Crystal  Space group  experimental value  Method  Remark  ε(0)
triclinic AsIn4Na4P3  P1  -  DFT-PBEsol  doubtful  18.4
tetragonal AuO2Rb5Te  P4/mmm  -  DFT-PBEsol  -  8.3
Al3Ga2N3As2  C2  -  DFT-PBEsol  doubtful  13.8
tetragonal AgGa2LiS4  I-4  -  DFT-PBEsol  -  8.8
BaSb2B2O7  R32  -  DFT-PBEsol  -  18.3
CaCdC4N4S4  C2  -  DFT-PBEsol  -  6.3
beta-zinc orthoarsenite  -  -  DFT-r2SCAN  -  7.2
orthorhombic Br2O4PbSn2Te  Amm2  -  DFT-PBEsol  -  47.4
thortveitite-type zinc pyrovanadate  -  Zn2V2O7 (C2/c): static permittivity = 9.67 (polycrystal, microwave dielectric measurement)  DFT-PBEsol  -  57.2
monoclinic AlGaLa2O6  P21/c  -  DFT-PBEsol  -  27.1
Ga2AlB5N8  R3m  -  DFT-PBEsol  -  9.7
Sc2MgS4  Fd-3m  -  DFT-PBEsol  -  15.7
rhombohedral P2Rb4Zn  R-3m  -  DFT-PBEsol  doubtful  8.6
tetragonal actinium oxychloride  P4/nmm  -  DFT-PBEsol  -  13.7
tetragonal BiLi4Sb3Sr4  I4mm  -  DFT-PBEsol  doubtful  19.3
trigonal CaCl6SbTl  P312  -  DFT-PBEsol  -  12.2
rhombohedral Cu3KP2Rb2  R-3m  -  DFT-PBEsol  -  12.9
monoclinic Be2F5Rb  C2  -  r2SCAN+D3(BJ)  -  4.4
cubic AsRh4Sb3Zr4  P-43m  -  GAM  doubtful  23.5
monoclinic Al6AsN4P  Cm  -  DFT-PBEsol  -  13.4
monoclinic Ag6CsRbS4  C2/m  -  DFT-PBEsol  -  8.0
orthorhombic Ge2Pt5Si3Ti5  Imm2  -  DFT-PBEsol  doubtful  23.4
rhombohedral Mg3O6W  R-3  -  DFT-PBEsol  -  20.7
RbCdInI4Br2  C2  -  DFT-PBEsol  -  8.3
orthorhombic O8Si3Sn  Immm  -  DFT-PBEsol  -  26.6
tetragonal BeMgP4Sn2  I-4  -  DFT-PBEsol  doubtful  13.0
MgBeGe2P3Sb  P1  -  DFT-PBEsol  doubtful  15.1
antifluorite dilithium sulfide  -  -  DFT-PBEsol  -  7.4
monoclinic Cs3Pd2RbSe4  Cm  -  DFT-PBEsol  -  10.4
monoclinic ClKO3  P21/m  static permittivity = 5.1 (295 K, dielectric measurement at 2 MHz)  DFT-PBEsol  -  5.1
tetragonal Al4As4GaSb  I-4m2  -  DFT-PBEsol  doubtful  13.1
monoclinic O6ThZr2  C2/m  -  DFT-r2SCAN  -  18.1